Task: estimate the r2SCAN result for La6In2Sb [P-62m].
Answer: theoretical band gap 0.00 eV

Task: estimate the HSE06 result for LaCuSn [P63/mmc, hexagonal].
Answer: theoretical band gap 0.00 eV

Task: estimate the HSE06 result for Sr2HoOsO6 [C2/m, monoclinic] (remark: 4f levels left out).
Answer: theoretical band gap 2.13 eV

Task: estimate the HSE06 result for BaLaAuS3 [Pnma, orthorhombic].
Answer: theoretical band gap 2.53 eV

Task: estimate the r2SCAN result for Ta3W5 [Im-3m, cubic].
Answer: theoretical band gap 0.00 eV

Q: What does HSE06 give for RbVCl3 [P63/mmc, hexagonal]?
A: The theoretical band gap is 4.38 eV.

Q: What does r2SCAN give for Mg11Pt4In9 [Cmmm, orthorhombic]?
A: The theoretical band gap is 0.00 eV.

Task: estimate the HSE06 result for SrLa2Te4 [I-42d, tetragonal].
Answer: theoretical band gap 1.89 eV

Task: estimate the r2SCAN+rVV10 result for C26H16CuN4O4 [P-1, triclinic].
Answer: theoretical band gap 1.81 eV

Task: estimate the HSE06 result for Gd3MnAlS7 [P63, hexagonal].
Answer: theoretical band gap 2.83 eV

In the lab, Nd2Te3 (Th3P4 type, I-43d) shows a band gap of 0.6 eV.
Q: What does HSE06 give for Nd2Te3 [Pnma] (remark: 4f levels left out)?
A: The theoretical band gap is 0.37 eV.

Task: estimate the HSE06 result for HoErO2Se [P21/m, monoclinic] (remark: 4f levels left out).
Answer: theoretical band gap 3.79 eV

Task: estimate the HSE06 result for MgFeCl5 [C2/c, monoclinic].
Answer: theoretical band gap 3.01 eV

Task: estimate the HSE06 result for Ba2ThS4 [Pbam].
Answer: theoretical band gap 3.38 eV

Task: estimate the HSE06 result for RbSrCrCl6 [P-31c, trigonal].
Answer: theoretical band gap 4.37 eV

Q: What does HSE06 give for Sc4W2Ge3C3 [C2/c]?
A: The theoretical band gap is 0.00 eV.

Q: What does HSE06 give for BaVO3(IO3) [P1]?
A: The theoretical band gap is 4.03 eV.

Q: What does HSE06 give for MgV4O4(PO4)4 [P-1, triclinic]?
A: The theoretical band gap is 1.66 eV.

Experimentally, Ba2YGaTe5 (Cmc21) has a band gap of 1.08 eV (powder, diffuse reflectance).
Q: What does HSE06 give for Ba2YGaTe5 [Cmc21, orthorhombic]?
A: The theoretical band gap is 1.08 eV.

Q: What does GW (G0W0 from r2SCAN) give for NaAlO2 [Pna21]?
A: The theoretical band gap is 7.38 eV.

Q: What does HSE06 give for Cs2SrCu2H6 [R-3m, rhombohedral]?
A: The theoretical band gap is 2.98 eV.

Task: estimate the GW (G0W0 from r2SCAN) result for MoN2F4 [P-1, triclinic].
Answer: theoretical band gap 3.15 eV

Task: estimate the HSE06 result for In(SeO4)F [C2/m, monoclinic].
Answer: theoretical band gap 4.59 eV

Q: What does HSE06 give for IrSCl [P3m1, trigonal]?
A: The theoretical band gap is 2.68 eV.

Task: estimate the HSE06 result for CuCo4GaSe8 [F-43m].
Answer: theoretical band gap 0.95 eV

Task: estimate the HSE06 result for K2AgIrBr6 [R-3].
Answer: theoretical band gap 2.15 eV

Q: What does r2SCAN give for PmSc(BO3)2 [R-3] (remark: 4f levels left out)?
A: The theoretical band gap is 5.12 eV.

Task: estimate the HSE06 result for K2CeErSe4 [P2/m, monoclinic] (remark: 4f levels left out).
Answer: theoretical band gap 2.78 eV

Task: estimate the HSE06 result for SrSn5Se6 [C2/m, monoclinic].
Answer: theoretical band gap 0.38 eV

Q: What does r2SCAN+U give for AgNi(CO3)2 [C2/c]?
A: The theoretical band gap is 0.49 eV.

Q: What does HSE06 give for AlSiTe3 [P-31m, trigonal]?
A: The theoretical band gap is 1.69 eV.

Q: What does HSE06 give for Li4IrCuGe2 [P-4m2, tetragonal]?
A: The theoretical band gap is 0.00 eV.